DFT results

Calculations on substitutional zinc on the aluminum site (Zn(Al)) (5-fold site) in LaCoAl6 (space group No. 123) (on 1 of 24 sublattice sites) with HSE06 yield a density of states within about 0.4 eV of the Fermi level of 0.293 states/eV per atom. With r2SCAN-L, we obtain for a neutral Cu vacancy (site 1 of 3) in Mg4IrCu3 (space group P4/mmm) (32-atom cell) a density of states within about 0.4 eV of the Fermi level of 0.376 states/eV per atom. Calculations on Zr substituting for W in VWCr2 (space group P4/mmm) (1 in 8) with r2SCAN (remark: doubtful: the average over energy may be far from the value at the Fermi level itself, and can even change the other way) yield a density of states within about 0.4 eV of the Fermi level of 0.695 states/eV per atom. Calculations on substitutional gallium on the platinum site (Ga(Pt)) in Ir2Pt (space group No. 139) (on 1 of 9 sublattice sites) with HSE06 yield a density of states within about 0.4 eV of the Fermi level of 0.778 states/eV per atom. With LDA, we obtain for C15 ZrFe2 (space group Fd-3m) a density of states within about 0.4 eV of the Fermi level of 1.021 states/eV per atom, a spin polarisation near the Fermi level of -15.84 % and a largest spin moment on one atom of 1.766 μB. Experiment gives it an ordered moment of 2.11 μB (for Fe, leaving out a diffuse negative magnetisation, at 4.2 K, by polarised neutron diffraction, on a single crystal). Calculations on Zr4NbCN4 (space group No. 166) with r2SCAN yield a density of states within about 0.4 eV of the Fermi level of 0.314 states/eV per atom. Calculations on substitutional zinc on the aluminum site (Zn(Al)) in YAlGe (space group No. 139) (on 1 of 10 sublattice sites) with optB88-vdW yield a density of states within about 0.4 eV of the Fermi level of 0.408 states/eV per atom. With PBEsol, we obtain for LaCu2BiO2Te2 (space group No. 99) (remark: doubtful: the average over energy may be far from the value at the Fermi level itself, and can even change the other way) a density of states within about 0.4 eV of the Fermi level of 0.112 states/eV per atom. With MS1, we obtain for a neutral tin-site vacancy (V(Sn)) (site 3 of 4) in Sn4SiGe5 (space group No. 8) (periodic cell with 30 atoms) a density of states within about 0.4 eV of the Fermi level of 0.213 states/eV per atom. Calculations on Sr6Sb3O2 (space group No. 139) with HISS yield a density of states within about 0.4 eV of the Fermi level of 0.510 states/eV per atom. With PBEsol, we obtain for a neutral silver-site vacancy (V(Ag)) (next to 8 Ag and 4 Au) in Au2Ag7InSn2 (space group No. 38) (periodic cell with 36 atoms) (remark: doubtful) a density of states within about 0.4 eV of the Fermi level of 0.298 states/eV per atom. With PBEsol, we obtain for a neutral Y-on-Ga antisite in CaYPd4Ga2 (space group P-6m2) (32-atom cell) a density of states within about 0.4 eV of the Fermi level of 0.502 states/eV per atom.